Calculated properties

Compound  Space group  Case  Method  Volume [Å³ per atom]  measured
Pt4PdNi3Si8 (platinum palladium nickel silicide)  Pm  -1.6% biaxial strain in the (001) plane  DFT (LDA)  13.3  -
cesium peroxide (CsO)  F-43m  at 1 GPa  MACE-MPA-0 (machine-learned potential)  33.9  CsO (Immm) at ambient pressure: volume = 26.11 Å³/atom (diffraction)
Sn5SiGe6  P3m1  -  PET-OMat-S (machine-learned potential)  28.7  -
TaSi3C4  P3m1  -  DFT (LDA)  11.2  -
GaBN2  P3m1  -  DFT-r2SCAN  8.6  -
FePd6Au  P4/mmm  -  PET-OMat-S (machine-learned potential)  15.3  -
GeZrO4  P-4m2  at 4 GPa  PET-MAD-S 1.6 (machine-learned potential)  10.4  GeZrO4 (I41/a) at ambient pressure: volume = 10.41 Å³/atom (diffraction)
Zr2SnTiO8 (zirconium tin titanium oxide)  I-42m  -  MACE-MPA-0 (machine-learned potential)  11.4  -
InAl5P6 (indium aluminum phosphide)  Cm  -  DFT-PBE  21.7  -
NbTiSiGe  Pmmm  -  PET-OMAD-S (machine-learned potential)  15.5  -
Cr3Nb2WN6 (chromium niobium tungsten nitride)  Cmmm  -  PET-OMat-S (machine-learned potential)  9.9  -
WRuIr2O8  Cmmm  -2% biaxial strain in the (100) plane  MACE-MPA-0 (machine-learned potential)  11.0  -
α-Fe2O3  R-3c  +4.5% biaxial strain in the (0001) plane  rigid-ion Morse (force field)  10.0  unstrained Fe2O3 (R-3c): volume = 10.09 Å³/atom (diffraction)
ordered Mg0.4Zn0.6S0.8Se0.2  R3m  -  DFT-PBEsol  21.2  -
rutile GeO2  P42/mnm  -  SevenNet-0 (machine-learned potential)  9.7  volume = 9.22 Å³/atom (diffraction)
Ag4PdNiSn2  P-4m2  -  DFT-PBEsol  16.8  -
Na2CdGeO4  I-4m2  at 3 GPa  PET-OMat-S (machine-learned potential)  11.7  -
Cs3ZnBr5 (cesium zinc bromide)  I4/mcm  -  DFT-r2SCAN  39.7  -
B2 ZrRu  Pm-3m  -  DFT-r2SCAN  17.3  volume = 17.16 Å³/atom (diffraction)
silicon dioxide (SiO2)  Ima2  at 16 GPa  DFT-PBEsol  10.9  SiO2 (P3221) at ambient pressure: volume = 12.56 Å³/atom (diffraction)
In4AlGaAs4Sb2  P3m1  -  PET-OMAD-S (machine-learned potential)  28.4  -
epsilon-tantalum mononitride  P-62m  -1.5% biaxial strain in the (0001) plane  DFT-PBEsol  11.0  unstrained TaN (P-62m): volume = 11.34 Å³/atom (diffraction)
ZrCl3  P63/mcm  -3.6% biaxial strain in the (10-10) plane  PBE+D3(BJ)  24.4  unstrained ZrCl3 (C2/m): volume = 40.84 Å³/atom (diffraction)
fergusonite YNbO4  C2/c  -0.8% uniaxial strain along [100]  DFT-PBEsol  12.1  unstrained YNbO4 (C2/c): volume = 12.22 Å³/atom (diffraction)